{"compound": "MoZn4", "space_group": "Im-3m", "method": "HSE06", "remark": "doubtful", "average volume per atom [Å3/atom]": 23}
{"compound": "tetragonal AuPd3Fe2", "space_group": "P4/mmm", "method": "SevenNet-l3i5 (machine-learned potential)", "remark": "without LO-TO splitting", "maximum zone-center phonon frequency (no LO-TO splitting) [cm⁻¹]": 431}
{"compound": "monoclinic AlGaIn2As3P", "space_group": "Cm", "method": "r²SCAN", "lattice parameter a [Å]": 13.67, "b [Å]": 4.126, "lattice parameter c [Å]": 7.147, "volumetric mass density [g/cm3]": 4.867, "mean distance to the closest neighbouring atom [Å]": 2.458, "β (conventional cell) [°]": 99.84}
{"compound": "orthorhombic SnSe", "space_group": "Fmm2", "method": "vdW-DF3-opt2", "remark": "doubtful", "average volume per atom [Å3/atom]": 29, "lab value": "SnSe (Fm-3m): volume = 27.27 Å³/atom (diffraction)"}
{"compound": "orthorhombic black P", "system": "[100]–[001] shear strain: +3%", "method": "optPBE-vdW", "lowest q = 0 optical phonon frequency ν_opt (minus sign if imaginary) [cm⁻¹]": 132.9}
{"compound": "cubic AlCo4Nb", "space_group": "F-43m", "system": "uniaxial strain ∥ [001]: +1.5%, transverse dimensions constant", "method": "SG4", "density of electronic states g(E) within roughly 0.2 eV on either side of the Fermi level [states/eV per atom]": 1.247, "strain energy per atom [meV per atom]": 2.590, "uniaxial normal stress (compression negative) [GPa]": 4.963}
{"compound": "cubic AuPdCa2", "space_group": "Fm-3m", "method": "SOGGA", "density of electronic states g(E) within roughly 0.2 eV on either side of the Fermi level [states/eV per atom]": 0.464, "⟨v_F⟩ [10⁵ m/s]": 6.939}
{"compound": "monoclinic NbOClBr2", "space_group": "C2", "method": "r²SCAN", "remark": "doubtful: it includes the strain energy of another functional's geometry", "heat of formation [eV per atom]": -1.7}
{"compound": "tetragonal YGe2NbO8", "space_group": "I-4", "method": "PBEsol", "heat of formation [eV per atom]": -2.4}
{"compound": "monoclinic ThMgBr6", "space_group": "C2/m", "method": "r2SCAN+D3(BJ)", "calculated minimum direct band gap [eV]": 4.046}
{"compound": "tetragonal CuTi2Ge", "space_group": "P4/mmm", "system": "+1% equibiaxial strain in (001)", "method": "HSEsol", "density of electronic states g(E) within roughly 0.2 eV on either side of the Fermi level [states/eV per atom]": 0.685, "⟨v_F⟩ [10⁵ m/s]": 3.347, "strain energy per atom [meV per atom]": 1.614, "average in-plane stress (tensile positive) [GPa]": 1.718}
{"compound": "monoclinic NaK3N4Cl2", "space_group": "Cm", "method": "r2SCAN+SOC", "remark": "doubtful: it includes the strain energy of another functional's geometry", "heat of formation [eV per atom]": -0.9}